Task: estimate the r2SCAN result for tetragonal Cd$_2$GeSiP$_4$ (space group No. 82).
Answer: formation energy -0.23 eV per atom

Task: estimate the PBEsol+SOC result for triclinic Zn$_2$SiGePAs$_3$ (space group No. 1) (remark: doubtful).
Answer: electron effective mass 0.16 electron masses

Task: estimate the HSE06 result for Ba2ZnCd (space group Fm-3m).
Answer: volume 37.3 Å³ per atom

Q: What does PBEsol+D3(BJ) give for Mg2Si (space group Fm-3m) (+2% biaxial strain in the (111) plane, other dimensions held)?
A: The lowest optical phonon at the zone centre (negative if imaginary) is 277.7 cm⁻¹.

Q: What does LDA give for rhombohedral aluminum telluride (AlTe) (space group No. 166) (C2/m starting geometry) (remark: doubtful: it includes the strain energy of another functional's geometry)?
A: The energy relative to the R3m structure is 3.41 meV/atom.

Q: What does N12 give for tetragonal AgRbK$_2$OI$_2$ (space group No. 107) (remark: doubtful)?
A: The hole mass (harmonic mean over directions) is 3.245 m_e.

Task: estimate the PET-OMat-S (machine-learned potential) result for EuB2 (space group I4/mmm) (remark: not the ground state; without LO-TO splitting).
Answer: highest zone-center phonon 995 cm⁻¹

Task: estimate the rVV10 result for rhombohedral GaSb$_3$STe$_5$ (space group No. 160) (P = 4 GPa).
Answer: lowest optical phonon at the zone centre (negative if imaginary) 27.67 cm⁻¹

Q: What does SCAN give for orthorhombic Cu$_2$SnSiO$_6$ (space group No. 25) (remark: not the ground state)?
A: The largest spin moment on one atom is 0.706 μB.

Task: estimate the optPBE-vdW result for tetragonal intermetallic Hf$_3$Zn (space group No. 123) (remark: without LO-TO splitting).
Answer: highest zone-center phonon 163 cm⁻¹

Q: What does TASK give for rhombohedral Al$_4$C$_3$ (under uniaxial strain of +1% in the [11-20] direction)?
A: The computed smallest direct gap is 2.681 eV.

Task: estimate the r²SCAN-L result for hexagonal scandium titanium boride (ScTi$_2$B$_6$) (space group No. 191).
Answer: computed band gap 0.00 eV

Q: What does WC give for InGaAl6N8 (space group P3m1) (remark: doubtful: it includes the strain energy of another functional's geometry)?
A: The formation energy is -1.16 eV per atom.

Q: What does PBEsol give for Mo6GaSb (space group Pm-3)?
A: The lowest optical phonon at the zone centre (negative if imaginary) is 126.0 cm⁻¹, the electron-phonon coupling constant λ is 0.404 and the electrons' mean free path at 300 K is 6.580 nm.

Task: estimate the HSE06 result for cubic intermetallic Ta$_3$W$_5$ (space group No. 229).
Answer: density of states within about 0.2 eV of the Fermi level 0.500 states/eV per atom

Task: estimate the PBEsol result for Mg4AuGa (space group I422) (on the lattice of Mg4CuGa) (remark: without LO-TO splitting).
Answer: highest zone-center phonon 279 cm⁻¹

Q: What does PET-MAD-S 1.6 (machine-learned potential) give for orthorhombic GaB$_2$P$_3$ (space group No. 44)?
A: The elastic Debye temperature is 720.6 K.

Task: estimate the PBEsol result for cubic barium calcium selenide (BaCa$_3$Se$_4$) (space group No. 221).
Answer: computed band gap 1.74 eV

Task: estimate the HSE06 result for tetragonal Sr$_4$CoCuAg$_2$N$_2$ (space group No. 139).
Answer: computed band gap 0.00 eV

Task: estimate the r²SCAN+D3(BJ)-ATM result for monoclinic Sn$_2$SSe$_3$ (space group No. 5).
Answer: volume 30.2 Å³ per atom

Task: estimate the LDA result for stannite Cu$_2$CdSiTe$_4$.
Answer: lowest optical phonon at the zone centre (negative if imaginary) 45.59 cm⁻¹

Task: estimate the r²SCAN+D3(BJ)-ATM result for trigonal aluminum tungsten oxide (Al$_2$WO$_6$) (space group No. 162) (-3.6% equibiaxial strain in (0001)).
Answer: lowest optical phonon at the zone centre (negative if imaginary) 283.4 cm⁻¹, mean electronic relative permittivity 4.814, long-wavelength refractive index (mean over directions) 2.194 and birefringence (extraordinary less ordinary index) 0.206

Task: estimate the PBEsol result for rhombohedral intermetallic Ir$_4$Cu$_3$ (space group No. 146) (P = 5 GPa).
Answer: computed band gap 0.00 eV

Task: estimate the PBEsol result for Ba4La2AlInO2 (space group I4/mmm).
Answer: elastic constant C33 86.22 GPa, elastic constant C44 27.73 GPa, Poisson's ratio (Hill average) 0.276, longitudinal speed of sound in a polycrystal 3.661 km/s, transverse speed of sound in a polycrystal 2.037 km/s and elastic Debye temperature 220.2 K

Q: What does LDA give for PbTaO3 (space group Pm-3m)?
A: The volume is 13.0 Å³ per atom.

Q: What does TASK give for hexagonal magnesium yttrium nitride (MgY$_2$N) (space group No. 194)?
A: The density of states within about 0.2 eV of the Fermi level is 0.926 states/eV per atom.

Task: estimate the GW (G0W0 from r²SCAN) result for monoclinic gold aluminum gallium oxide (Au$_3$AlGa$_2$O$_6$) (space group No. 12) (in the Ag$_3$AlGa$_2$O$_6$ lattice).
Answer: computed band gap 1.21 eV

Q: What does r2SCAN give for tetragonal tantalum niobium cobalt silicide (TaNbCo$_2$Si$_2$) (space group No. 115)?
A: The volume is 14.6 Å³ per atom.

Task: estimate the r2SCAN result for rhombohedral intermetallic BaMgAg$_2$ (space group No. 166).
Answer: resistivity from phonons at 300 K (in the basal plane) 12.49 μΩ cm, resistivity from phonons at 300 K (along c) 33.88 μΩ cm, electron-phonon coupling constant λ 0.336 and electrons' mean free path at 300 K 10.32 nm

Q: What does PBEsol give for zeta′-Au$_5$Sn?
A: The volume is 17.9 Å³ per atom.
Experimentally, it has a volume of 17.88 Å³/atom (diffraction).

Task: estimate the PET-OMat-S+D3(BJ) (machine-learned potential) result for chalcopyrite BeSiN$_2$.
Answer: formation energy -1.39 eV per atom

Task: estimate the PBEsol result for monoclinic calcium zinc arsenide (CaZnAs) (space group No. 12).
Answer: computed band gap 0.35 eV